formula  symmetry  case  theory  remark  result  observed
Fe4Co5  I4/mmm  (110) surface  DFT (r2SCAN)  -  E_surf 2.5 J/m²  -
orthorhombic Mn₆Co₅Ga (010)  Cmmm  -  RPBE  -  RPBE adsorption energy of Cl -1.475 eV  -
SrTeO4  Pbcn  -  r2SCAN+rVV10  -  crystal density 5.07 g cm⁻³; energy relative to competing phases -90 meV atom⁻¹; cohesive energy per atom 4.66 eV atom⁻¹  -
hexagonal Ti₆Sn₅ (101̄1)  -  -  DFT (r2SCAN)  -  DFT-r2SCAN adsorption energy of atomic hydrogen -0.95 eV  -
cubic Co₂SiO₄ (100)  Fd3̄m  -  RPBE  -  RPBE adsorption energy of H -0.25 eV; ΔE_ads(OOH) at the RPBE level 3.299 eV; E_ads(H) − E_ads(OOH) (RPBE) -3.55 eV  -
tetragonal Hf₄ZrC₅  I4/m  -  DFT (r2SCAN)  -  E_form -1.1 eV atom⁻¹  -
monoclinic PtHf₆Mo₁₁O₄₈  Cm  -  r2SCAN+rVV10  -  bulk modulus 38 GPa  -
rhombohedral Ti₅CO₂N₂  R3̄m  -  DFT (r2SCAN)  -  bulk modulus 252 GPa  -
Mg2GeSiP4  I-4  -  DFT (r2SCAN)  -  E_form -0.5 eV atom⁻¹  -
monoclinic Li₃Sc(BO₃)₂  P2₁/c  element: Li  SCAN  -  change in total magnetization of the cell upon extraction of one lithium atom 1 Bohr magnetons  -
triclinic Er₄Zr₃O₁₂  P1̄  Er-site vacancy  the study of a defect in HSE06 (with r2SCAN's lattice and size correction)  4f levels left out  HSE06 acceptor ionisation energy of the defect, measured from the top of the valence band 1.62 eV; HSE06 trap depth of the deepest defect level, relative to the nearest band edge 1.62 eV  -
hexagonal VWSe₄  P6̄m2  -  r2SCAN+rVV10  -  E_form -0.7 eV atom⁻¹  -
layered perovskite La₂Ti₂O₇  P2₁  Cr on the Ti site  r2SCAN, against HSE06's band edges  -  donor ionization energy 2.53 eV; depth of the deepest Cr level 2.01 eV; E_A − E_V 2.48 eV  -
monoclinic MgSi  P2₁/m  Li in an interstitial position  DFT (r2SCAN)  -  insertion voltage for a single Li atom -0.61 V; change in cell volume induced by one extra lithium atom 52.1 Å3; net cell magnetic moment change ΔM for one added Li atom 0.00 Bohr magnetons  -
monoclinic Ta₅W (001)  C2/m  -  r2SCAN+rVV10  -  E_surf 3.2 J/m²  -
monoclinic La₂O₂(CO₃)  C2/c  -  DFT (r2SCAN)  -  ion-clamped dielectric constant (r²SCAN) 3.62  -
Hf2ZrGe2  P4/mbm  (100) surface  DFT (r2SCAN)  -  E_surf 2.0 J/m²  -
tetragonal AgHg₂GaTe₄  I4̄2m  -  r2SCAN+rVV10  -  computed lowest direct bandgap 0.15 eV  -
tetragonal Nb₅Ni₄P₄  I4/m  -  DFT (r2SCAN)  -  G 119 GPa; Young's modulus E 304 GPa  -
orthorhombic RbPtSn₂  Cmcm  -  r2SCAN+rVV10  -  E_form -0.5 eV atom⁻¹  -
orthorhombic Sc₄Ni₃Si  Pmm2  -  DFT (r2SCAN)  -  bulk modulus 100 GPa  -
tetragonal K₂HgSnSe₄  I4̄2m  -  r2SCAN+rVV10  -  volume 28 Å3/atom  volume = 28.27 Å³/atom (diffraction)
hexagonal Hf₂PdAl₃  P6₃/mmc  -  DFT (r2SCAN)  the magnetic order is undecided  highest magnetic moment on any atom 0.37 Bohr magnetons; net magnetization 0.15 T; absolute value of the spin polarization at E_F 13 %; energy change from FM to the most stable non-FM ordering 3 meV per magnetic atom  -
triclinic Ta₇Nb₈PtC₁₆ (132)  P1̄  -  DFT (r2SCAN)  -  work function φ 3.8 eV  -